First-principles data

compound & space group & system & theory & result & observed \\
\hline
cubic Y2AgSi & Fm-3m & - & HSE06 & average DOS within approximately ±0.2 eV of the Fermi level 0.484 states/eV per atom; Fermi-surface average of vF 4.518 10⁵ m/s & - \\
monoclinic Sc5Nb2O12 & C2/m & - & r²SCAN+D3(BJ) & average DOS within approximately ±0.4 eV of the Fermi level 0.061 states/eV per atom & - \\
rhombohedral ordered Zr0.5Ti0.5Sb & R-3m & - & LDA & average DOS within approximately ±0.2 eV of the Fermi level 0.805 states/eV per atom; Fermi-surface average of vF 3.562 10⁵ m/s & - \\
tetragonal RhCu2Al4 & I4/mmm & - & PBEsol & average DOS within approximately ±0.2 eV of the Fermi level 0.314 states/eV per atom; Voigt–Reuss–Hill shear modulus 64.31 GPa; modulus of elasticity (Hill average) 166.8 GPa; C11 196.0 GPa; C12 104.5 GPa; C13 116.0 GPa & - \\
BaB2GeO6 & R-3 & +1.5% uniaxial strain along [0001] & PBEsol & atomic volume 11.8 Å³ per atom & - \\
triclinic WMoSe2S2 & P1 & - & PET-OMat-S+D3(BJ) (machine-learned potential) & compression modulus 56 GPa & - \\
Ti2CdC & P63/mmc & - & rev-vdW-DF2 & average DOS within approximately ±0.2 eV of the Fermi level 0.641 states/eV per atom & - \\
trigonal WTi5N3 & P3m1 & - & HSE06 & heat of formation -1.12 eV/atom & - \\
orthorhombic Cu2MnZrS4 & Fmm2 & - & SevenNet-0 (machine-learned potential) & heat of formation -0.70 eV/atom & - \\
tetragonal Ba2InO3F & P4/nmm & -2% (001) biaxial strain & LDA & theoretical electronic band gap 2.13 eV & unstrained Ba2InO3F (P4/nmm): band gap 4.28 eV (powder, diffuse reflectance) \\
tetragonal Sc2P & P4/nmm & - & HSE06 & softest optical mode frequency at q = 0 (negative if unstable) 166.8 cm^-1 & - \\
AlSiS3 & P-31m & - & rVV10 & C13 8.17 GPa; C33 37.97 GPa; C44 4.29 GPa; Poisson's ratio νH in the Hill approximation 0.283 & - \\